Calculated properties

Pb5Se4Te [Immm] by DFT (PBEsol) (remark: doubtful) → Tr(κ$_L$)/3 at room temperature 0.998 W m-1 K-1, lattice thermal conductivity (κ$_{xx}$ + κ$_{yy}$ + κ$_{zz}$)/3 at room temperature with one isotope per element 1.000 W m-1 K-1 [experimental value: Pb5Se4Te (alloy, Fm-3m): thermal conductivity = 1.21 W/(m K) (300 K, laser flash)]
BePbS$_2$ [C2/m] by DFT (PBEsol) (remark: doubtful: the gap is so narrow that the bands may be inverted) → orientationally averaged effective hole mass (harmonic average) 0.402 mₑ
SrAl$_4$O$_7$ (strontium dialuminate) [C2/c] by r2SCAN meta-GGA (remark: without LO-TO splitting) → ω$_{max}$(Γ) 963 1/cm
POFCl$_2$ [P2$_1$/c], P = 8 GPa by r2SCAN+D3(BJ) → lattice constant a 8.049 Å, b 5.319 Å, lattice parameter c 8.126 Å, crystallographic density D$_x$ 2.902 g/cm^3, average nearest-neighbor distance ⟨d$_{NN}$⟩ 1.668 Å, minimum first-shell coordination distance d$_{min}$ of P 1.453 Å
Sr$_2$IrGe [R3m], in the Sr$_2$NiGe lattice by DFT (PBEsol) → electronic DOS in a window of about ±0.2 eV centered on the Fermi energy 0.860 states/eV per atom, mean Fermi velocity ⟨v$_F$⟩ 3.585 10⁵ m/s, free-carrier plasma energy averaged over all directions 4.043 eV, free-carrier plasma energy in the ab plane 4.679 eV, (ρλ)_avg over directions 15.47 10⁻¹⁶ Ω m², ρλ figure of merit for basal-plane transport 11.95 10⁻¹⁶ Ω m²
ReSSe [P-3m1] by rVV10 → lowest zone-centre optic mode frequency (negative when imaginary) 15.64 1/cm
CaZnOS [P63mc] by DFT (PBEsol) → static dielectric constant 11
Na (elemental sodium) [Im-3m] by r2SCAN+D3(BJ)-ATM → V/N 36 A^3/atom [experimental value: volume = 39.49 Å³/atom (293 K, diffraction)]